DFT results

According to rVV10, WTi<sub>3</sub>Se<sub>5</sub>TeS<sub>2</sub> (P3m1) (+4.5% shear strain between [1-100] and [0001]) has a mean density of states in a window of roughly ±0.4 eV centred on E<sub>F</sub> of 0.401 states/eV per atom.
According to DFT (r2SCAN), aluminum trihydride (AlH<sub>3</sub>) (R-3c) (at 4.5 GPa) has a mean atomic volume of 7.5 Å³/atom. Experiment gives AlH3 (Pnnm) at ambient pressure a volume of 9.52 Å³/atom (293 K, diffraction).
At the PBE+D3(BJ) level, GeSSe (P3m1) shows a crystallographic density D<sub>x</sub> of 4.891 g/cm^3, an average nearest-neighbor distance of 2.495 angstrom, a cell length a of 3.501 angstrom, a c of 11.75 angstrom and an avg. NN distance at the Ge site (6 neighbors) of 2.495 angstrom. Measurements on GeSSe (β) find a density of 3.6 g/cm³ (phase obtained by shock compression).
At the PBE+U level, Ba<sub>4</sub>EuGa<sub>5</sub>Pb (Amm2) shows a cell length a of 10.84 angstrom, a b-axis lattice constant of 6.026 angstrom and a c of 10.40 angstrom.
At the GFN1-xTB (tight binding) level, Ga<sub>4</sub>Al<sub>3</sub>P<sub>7</sub> (R3m) (R3m order with 43% unlike pairs) shows a mean atomic volume of 22.0 Å³/atom.
At the optB88-vdW level, Ga<sub>2</sub>NP (P3m1) shows a mean density of states in a window of roughly ±0.2 eV centred on E<sub>F</sub> of 0.084 states/eV per atom.
At the DFT-PBEsol level, Hf1 O6 Ru1 Sr2 (P4/mmm) shows a mean density of states in a window of roughly ±0.2 eV centred on E<sub>F</sub> of 0.403 states/eV per atom, a spin polarisation near the Fermi level of 2.46 % and a highest spin moment of any atom of 0.742 Bohr magnetons.
At the PET-MAD-S 1.6 (machine-learned potential) level, WC-type molybdenum mononitride (P-6m2) (+1% uniaxial strain along [1-100]) shows a lowest Γ-point phonon frequency excluding acoustic modes (imaginary reported as negative) of 299.3 cm^-1.
According to DFT-PBE, CaAl<sub>2</sub>HfO<sub>6</sub> (Imm2) has a reciprocal of the direction-averaged inverse hole effective mass of 1.189 mₑ.
At the DFT-PBEsol level, titanium monosilicide (TiSi) (Cmmm) (-0.8% uniaxial strain along [001]) shows a lowest Γ-point phonon frequency excluding acoustic modes (imaginary reported as negative) of 147.2 cm^-1.
At the PBE+D3(BJ) level, W<sub>2</sub>VS<sub>4</sub>Se<sub>2</sub> (Cm) shows a crystallographic density D<sub>x</sub> of 7.278 g/cm^3, an average nearest-neighbor distance of 2.399 angstrom, a cell length a of 12.28 angstrom, a b-axis lattice constant of 3.200 angstrom, a c of 9.449 angstrom and a conventional unit-cell parameter β of 120.0 °.
According to DFT (r2SCAN), lanthanum sesquioxide (La<sub>2</sub>O<sub>3</sub>) (Ia-3) (on the lattice of Gd2O3) has an electron effective mass m* of 0.73 mₑ.
According to DFT (LDA), molybdenum monophosphide (MoP) (P6<sub>3</sub>/mmc) (remark: doubtful: it includes the strain energy of another functional's geometry) has a ΔE<sub>f</sub> of -0.74 eV/atom.
According to DFT (r2SCAN), CoPd<sub>3</sub>Ni<sub>2</sub>Si<sub>3</sub> (I-4m2) has a crystallographic density D<sub>x</sub> of 7.527 g/cm^3, an average nearest-neighbor distance of 2.394 angstrom, a cell length a of 3.926 angstrom, a c of 16.60 angstrom and an avg. NN distance at the Pd site (4 neighbors) of 2.401 angstrom.
At the RPBE+U level, CuZnF<sub>3</sub> (Cmcm) (at 16 GPa) shows a computed energy band gap of 1.61 eV.
According to DFT-PBEsol, In<sub>2</sub>GaP<sub>2</sub>Bi (P3m1) (-0.5% biaxial strain in the (0001) plane) has a mean atomic volume of 27.1 Å³/atom.
At the DFT-PBE level, rock-salt vanadium(III) nitride (Fm-3m) shows a mean atomic volume of 8.7 Å³/atom. When it is measured, the volume is 8.77 Å³/atom (diffraction).
At the PBE+D3(BJ) level, Sb2SSeTe (R3m) (ε_biax = -2.25% in the (0001) plane, all other strains zero) shows an average nearest-neighbor distance of 2.842 angstrom, a shortest Te–neighbor distance in the first coordination shell of 2.927 angstrom and a longest Te–X distance (X = first-shell neighbor) of 2.927 angstrom.
At the PET-MAD-S 1.6+D3(BJ) (machine-learned potential) level, SnTiS<sub>4</sub> (P3m1) shows a ΔE<sub>f</sub> of -1.07 eV/atom.
At the MS2 level, Cu<sub>3</sub>AsSe<sub>2</sub>S<sub>2</sub> (Cmm2) shows a mean density of states in a window of roughly ±0.2 eV centred on E<sub>F</sub> of 0.212 states/eV per atom.
According to PBE+U, Bi2CoNiO6 (C2/c) has a ΔE<sub>f</sub> of -1.39 eV/atom.
According to CHGNet 0.3.0 (machine-learned potential), Ti4PtNi3Si4 (Pm) (-2.4% biaxial strain in the (001) plane) has a mean atomic volume of 13.5 Å³/atom.
At the DFT-PBE level, CuInPI (I212121) (+3% shear strain between [010] and [001]) shows a computed minimum direct band gap of 0.270 eV.
At the DFT-PBEsol level, TiWO<sub>5</sub> (Pm) (on the lattice of SnWO5) shows an average nearest-neighbor distance of 1.859 angstrom and an avg. NN distance at the Ti site (5 neighbors) of 1.998 angstrom.